We ran PET-OMat-S (machine-learned potential) on HfZrTi6Si8 [Cmmm] and found that its formation energy is -0.51 eV/atom.
When Na₂SbNbO₆ [Fm-3m] is calculated with SevenNet-0 (machine-learned potential), the Voigt-Reuss-Hill Poisson ratio ν_VRH is 0.260, the longitudinal acoustic velocity (polycrystalline average) is 7.956 km/s, the polycrystalline transverse sound velocity is 4.532 km/s and the Θ_D (elastic) is 643.2 K.
When RbAsF₆ (11-20) [R-3] (7.6 Å film) is calculated with LAK, the IP is 10.05 eV.
When Zr incorporated on the Nb sublattice (Zr(Nb)) in NbV₂MoO₆ [R3] (1 in 4) is calculated with r2SCAN+rVV10 (remark: doubtful: it includes the strain energy of another functional's geometry), the substitutional energy is -3.84 eV.
When ScZnInO₄ (11-20) [R3m] (5.1 Å film) is calculated with SevenNet-0 (machine-learned potential), the surface energy per unit area is 1.02 J m-2.
When a two-dimensional (2D) nanosheet of BN [P-6m2] (3 layers) is calculated with rev-vdW-DF2, the theoretical minimum vertical band gap is 4.514 eV. Experimentally, BN (hexagonal (layered), P63/mmc) has a smallest direct gap of 6.42 eV (film, 300 K, photocurrent excitation spectroscopy).
When t-HfO₂ (100) (3.6 Å film) is calculated with HSE06@PBE, the electron affinity χ is 1.66 eV. Experimentally, HfO2 (phase not stated) has an electron affinity of 2.7 eV.
We ran GLLB-SC on Sn3S5Se [Cm] (remark: doubtful) and found that its hole effective mass m_h* harmonically averaged over directions is 0.673 m_0.
We ran PBE+D3 on Zn₅S₃Se₂ (11-20) [R3m] (3.9 Å film) and found that its IP is 6.09 eV.
We ran r2SCAN+D3(BJ) on beta-LiAl (110) [Fd-3m] (6.7 Å film) and found that its surface energy per unit area is 0.99 J m-2.
When L10 AuAg (110) (12.3 Å film) is calculated with EAM (force field), the surface energy per unit area is 1.04 J m-2.
We ran r²SCAN on a slab cut parallel to the (11-20) plane of Ca₂N (about 9 Å thick) and found that its E_vac − E_F is 2.25 eV.